tetragonal europium diselenide (I4/mcm)
functional: r²SCAN+D3
average volume per atom: 26 Å³/atom

monoclinic potassium triborate (P21/c)
functional: MS2
average volume per atom: 12 Å³/atom

MnWO4 (P2/c)
functional: PBE+D3
remark: D3 may have made this false
average volume per atom: 11 Å³/atom
expt.: volume 11.50 Å³/atom (diffraction)

monoclinic lanthanum orthophosphate
functional: r²SCAN, at 300 K with vibrations
average volume per atom: 13 Å³/atom
expt.: volume 12.74 Å³/atom (diffraction)

CsCl-type ScIr
functional: DFT-r2SCAN
average volume per atom: 17 Å³/atom
expt.: volume 16.48 Å³/atom (diffraction)

chalcopyrite copper aluminum sulfide
functional: RPBE
average volume per atom: 19 Å³/atom
expt.: volume 18.57 Å³/atom (diffraction)

Mo2C (Pbcn)
functional: PBE+D3
average volume per atom: 12 Å³/atom

L12 YPt3 (Pm-3m)
functional: HSE06+D3
average volume per atom: 16 Å³/atom
expt.: volume 16.93 Å³/atom (diffraction)

CsCl-type thallous iodide (Pm-3m)
functional: rVV10
average volume per atom: 38 Å³/atom
expt.: volume 36.99 Å³/atom (diffraction)

CrB-type yttrium monosilicide
functional: PBE+D3
average volume per atom: 21 Å³/atom

rutile manganese difluoride (P42/mnm)
functional: PBE0
average volume per atom: 13 Å³/atom
expt.: volume 13.11 Å³/atom (diffraction)

niobium metal
functional: HSE06+D3
average volume per atom: 17 Å³/atom
expt.: volume 17.98 Å³/atom (diffraction)

B2 nickel titanium (Pm-3m)
functional: BEEF-vdW
average volume per atom: 14 Å³/atom
expt.: TiNi (P21/m): volume 13.68 Å³/atom (diffraction)

spinel MnV2O4
functional: r²SCAN+D3
remark: D3 may have made this false
average volume per atom: 11 Å³/atom
expt.: volume 11.04 Å³/atom (diffraction)

cubic potassium metal (Im-3m)
functional: DFT (LDA)
average volume per atom: 64 Å³/atom
expt.: volume 71.77 Å³/atom (66 K, diffraction)

tetragonal Hf3Ge2 (P4/mbm)
functional: r²SCAN-L
average volume per atom: 19 Å³/atom

AlV4S8 (F-43m)
functional: vdW-DF-cx
average volume per atom: 17 Å³/atom

Tl6SI4 (P4/mnc)
functional: DFT-HSE06
average volume per atom: 40 Å³/atom
expt.: volume 36.69 Å³/atom (293 K, diffraction)

P-phase NaNbO3 (Pbcm)
functional: DFT-r2SCAN
average volume per atom: 12 Å³/atom
expt.: volume 11.88 Å³/atom (diffraction)

defect chalcopyrite zinc indium telluride
functional: r²SCAN+D4
average volume per atom: 34 Å³/atom

cubic Laves phase ZrZn2
functional: HSEsol
average volume per atom: 16 Å³/atom
expt.: volume 16.86 Å³/atom (diffraction)

type-II clathrate Na3Si17
functional: optB86b-vdW
average volume per atom: 20 Å³/atom

orthorhombic Ba2SmInTe5 (Cmc21)
functional: MS2
average volume per atom: 37 Å³/atom
expt.: volume 35.76 Å³/atom (153 K, diffraction)

orthorhombic Rh2Si (Pnma)
functional: revTPSS
average volume per atom: 13 Å³/atom

tetragonal C12A7 (I-4)
functional: HSE06+D3
average volume per atom: 14 Å³/atom

scheelite-type sodium periodate
functional: revPBE+D3
average volume per atom: 14 Å³/atom
expt.: volume 14.18 Å³/atom (diffraction)

K3Nb2AsSe11 (Cc)
functional: PBE0
average volume per atom: 30 Å³/atom
expt.: volume 27.76 Å³/atom (diffraction)

hexagonal Lu5Ge3 (P63/mcm)
functional: OFR2
average volume per atom: 22 Å³/atom

tetragonal copper metaborate (I-42d)
functional: r²SCAN+D4
average volume per atom: 9 Å³/atom
expt.: volume 8.90 Å³/atom (diffraction)

gallium(III) phosphide
functional: HSEsol
average volume per atom: 20 Å³/atom
expt.: volume 20.24 Å³/atom (diffraction)

hexagonal YAlO3 (P63/mmc)
functional: r²SCAN+rVV10
average volume per atom: 12 Å³/atom
expt.: volume 12.34 Å³/atom (diffraction)

ZnAl2O4 spinel (Fd-3m)
functional: DFT-HSE06
average volume per atom: 9 Å³/atom
expt.: volume 9.44 Å³/atom (diffraction)